PBE+D3(BJ) predicts that ZrVS4 in P-3m1 (-0.5% biaxial strain in the (0001) plane) has a strain component in the direction normal to (0001) of 0.200 %.
GGA-PBE predicts that NaCl-type scandium arsenide has a ΔE_f of -1.4 eV atom⁻¹. Measurements on it find a formation enthalpy of -272.7 kJ/mol, or -1.413 eV/atom (NaCl type, 298 K).
PET-OMAD-S (machine-learned potential) predicts that Ga2AlAs3 in Cc has a shear modulus (VRH average) of 36.74 GPa, an isotropic Young's modulus in the Voigt–Reuss–Hill (VRH) scheme of 92.69 GPa, a highest Γ-point phonon frequency of the simulation cell of 342.7 cm-1 and a configurational energy (Imm2 ordering taken as zero) of -0.039 meV atom⁻¹.
revPBE predicts that K5NBr2 in P4/mmm has a volume of 37 Å³/atom.
MACE-MPA-0 (machine-learned potential) predicts that NiO2 in Fd-3m (-1% biaxial strain in the (001) plane) has an E_strain of 1.387 meV atom⁻¹ and a half-trace of the in-plane stress tensor (compression negative) of -2.154 GPa.
GFN1-xTB (tight binding) gives a sheet of WMoS4 (+0.8% uniaxial strain along a shortest lattice vector) a calculated direct band gap of 1.711 eV.
r2SCAN+D3(BJ) gives gallium(II) sulfide in #160 (+3.6% strain applied along the [0001] axis) a hole conductivity effective mass (directional harmonic mean) of 0.519 m₀.
GGA-PBE gives a nanosheet of vanadium ditelluride (ε_yy = +2.25%, other strain components zero, y in-plane and ⊥ shortest lattice vector) a highest spin moment of any atom of 1.094 μ_B, an E_strain of 2.368 meV atom⁻¹ and a uniaxial stress (tension positive) of 0.764 N/m.
r²SCAN predicts that Ta2W2CN in #10 (-1.5% strain applied along the [100] axis) has a DOS within ~0.2 eV of E_F of 0.412 states/eV per atom, an E_strain of 2.638 meV atom⁻¹ and a σ_uniaxial (tensile > 0) of -4.486 GPa.
GGA-PBEsol predicts that Cu2Ga2S3Se in #5 (C2 atomic arrangement with 42% mixed pairs) has a ΔE_f of -0.6 eV atom⁻¹.
SCAN predicts that cubic lanthanum aluminate (-1.6% strain applied along the [111] axis) has a calculated bandgap energy of 4.0 eV. Experiment gives unstrained LaAlO3 (R-3c) a band gap of 5.6 eV (single crystal, optical measurement).
LAK predicts that Ru9Rh in #187 has a DOS within ~0.2 eV of E_F of 0.830 states/eV per atom.
GGA-PBEsol predicts that ZrTiN2 in #123 (+1.5% (100) biaxial strain) has a c-axis lattice parameter of 4.460 angstrom, a mass density of 6.359 g/cm^3, a mean nearest-neighbor separation of 2.212 angstrom, a shortest Zr–X distance (X in the first shell) of 2.212 angstrom, a longest Zr–X distance (X = first-shell neighbor) of 2.230 angstrom and a strain component in the direction normal to (100) of -0.953 %.
LAK gives tungsten mononitride in #139 (+2.4% (001) biaxial strain) a DOS within ~0.2 eV of E_F of 0.516 states/eV per atom.
GGA-PBEsol gives Hf5MoC4 in #164 (remark: doubtful: the k-mesh, or the interpolation on it, may be too coarse) a DOS within ~0.2 eV of E_F of 0.384 states/eV per atom.
PBE+rVV10L gives InNaO in #123 (-2.4% (001) biaxial strain) a volume of 16 Å³/atom.
r²SCAN predicts that cesium sodium scandium chloride in #123 (at 8 GPa) has an a-axis length of 6.942 angstrom, a c-axis lattice parameter of 4.942 angstrom, a mass density of 3.809 g/cm^3, a mean nearest-neighbor separation of 2.626 angstrom and a mean distance between the scandium site and the 6 closest atoms of 2.411 angstrom.
LDA gives SrCuOS in #6 (-3% [100] uniaxial strain, lateral dimensions fixed) a mean nearest-neighbor separation of 2.094 angstrom, a shortest S–X distance (X in the first shell) of 2.133 angstrom and a longest S–X distance (X = first-shell neighbor) of 2.560 angstrom.
SevenNet-l3i5 (machine-learned potential) gives SnSi3C2Ge2 in #8 (-2% strain applied along the [001] axis) (remark: doubtful: it relaxed to a cell whose proportions differ from the given one's by over 8%) a volume of 17 Å³/atom.
MACE-MPA-0 (machine-learned potential) gives LiCaCu4 in #65 (+1.5% equibiaxial strain in (100), other strain components zero) an E_strain of 2.483 meV atom⁻¹ and a half-trace of the in-plane stress tensor (compression negative) of 1.594 GPa.
GGA-PBEsol predicts that CsVBr3 in #194 (+3% (10-10) biaxial strain) (remark: not the ground state) has a c-axis lattice parameter of 6.577 angstrom, a mass density of 4.384 g/cm^3, a mean nearest-neighbor separation of 2.829 angstrom, a shortest Cs–X distance (X in the first shell) of 3.693 angstrom, a longest Cs–X distance (X = first-shell neighbor) of 4.039 angstrom and a strain component in the direction normal to (10-10) of -1.565 %. When unstrained CsVBr3 (CsNiCl3 type, P63/mmc) is measured, a = 7.56, c = 6.32 Å.
r2SCAN+D3(BJ) predicts that InGaSe2 in #187 has a volume of 27 Å³/atom.
GGA-PBEsol gives Na2ScBiSb in #129 (at 0.5 GPa) a relative volume change of -2.041 %.
GGA-PBEsol gives PTaO4 in #65 a ΔE_f of -2.1 eV atom⁻¹.
GGA-PBE gives cubic aluminum nitride in #216 a volume of 11 Å³/atom. As measured, AlN (P63mc) has a volume of 10.43 Å³/atom (diffraction).
GGA-PBEsol gives W2Ta2Ge3Si5 in #6 a DOS within ~0.4 eV of E_F of 0.251 states/eV per atom.
MACE-MPA-0 (machine-learned potential) gives rock-salt TiC in Fm-3m a polycrystalline P-wave velocity of 10.57 km s⁻¹, a shear sound speed (polycrystalline) of 6.458 km s⁻¹ and a θ_D from the mean sound velocity of 980.1 K. When TiC (Fm-3m) is measured, the longitudinal speed of sound is 10.12 km/s (ceramic, ultrasonic pulse-echo), the transverse speed of sound is 6.1 km/s (ceramic, 96% dense, pulse-echo ultrasonic) and the Debye temperature is 935 K (single crystal, 295 K, from elastic constants, ultrasonic coherent pulse/cw velocities along [110]).
GGA-PBE gives Al2GeSiO7 in #8 a mean distance between the aluminum site and the 6 closest atoms of 2.067 angstrom.
PET-MAD-S 1.6+D3(BJ) (machine-learned potential) gives Ga3PAs2 in P3m1 a second-order elastic constant C44 of 38.39 GPa, a ν_H of 0.242, a Vickers hardness H_V from an empirical formula of 6.602 GPa, a polycrystalline P-wave velocity of 5.067 km s⁻¹, a shear sound speed (polycrystalline) of 2.956 km s⁻¹ and a θ_D from the mean sound velocity of 350.7 K.
GGA-PBEsol gives fluorite-type SrCl2 in Fm-3m (+2% biaxial strain in the (001) plane, other dimensions held) a conduction-band effective mass of 0.38 m₀.
r²SCAN gives 24R-silicon carbide (at 4 GPa) a hole conductivity effective mass (directional harmonic mean) of 0.598 m₀. When SiC (6H, P63mc) at ambient pressure is measured, the hole mass is 1 m_e (single overall value).
revPBE predicts that Zn3S2Se in Imm2 (-3% biaxial strain in the (010) plane) has a volume of 21 Å³/atom.